| formula | expt. | functional | volume [A^3/atom] |
|---|---|---|---|
| CdCr2S4 thiospinel | volume = 19.05 Å³/atom (diffraction) | RPBE | 20.3 |